DFT results

crystal, symmetry, system, functional, remark, result, observed
HfW2N3, "P2/m, monoclinic", in the unit cell of HfNb2N3, SCAN, -, DOS near EF (about ±0.4 eV) 0.447 states/eV per atom, -
Ga3PO7, "R3m, rhombohedral", +3% equibiaxial strain in (0001), PBEsol+D3, -, direction-averaged hole mass mh (harmonic mean) 2.938 m₀, -
Cu2ZnSnS3Se, P1, P1 order with 42% unlike pairs, PBE+D3(BJ), doubtful: it includes the strain energy of another functional's geometry, relative energy vs. the P1 ordering with 50% heteroatomic pairs 0.908 meV per atom, -
1T-HfSe2, P-3m1, "+3% biaxial strain in the (0001) plane, other dimensions held", HSE06, -, calculated electronic band gap 1.11 eV, "unstrained HfSe2 (CdI2 type, P-3m1): band gap 1.13 eV (indirect, optical absorption)"
ordered MoSe1.5Te0.5, "Pmm2, orthorhombic", -0.75% equibiaxial strain in (010), PBE+D3(BJ), -, "direction-averaged hole mass mh (harmonic mean) 0.732 m₀; E_strained − E_unstrained 1.598 meV per atom; average in-plane normal stress (+ tensile, − compressive) -1.536 GPa", -
Ta2Se5, "Cmmm, orthorhombic", external pressure of 1.5 GPa, PBE, "doubtful: the average over energy may be far from the value at the Fermi level itself, and can even change the other way", DOS near EF (about ±0.2 eV) 0.588 states/eV per atom, -
ZrSiO4, P21, -, PBE, -, volume per atom 17.6 A^3/atom, ZrSiO4 (I41/amd): volume 10.93 Å³/atom (diffraction)
Mn3TeO6, "R-3, rhombohedral", -0.75% equibiaxial strain in (11-20), LDA+U, not the ground state, net magnetization 1.50 μB/atom, -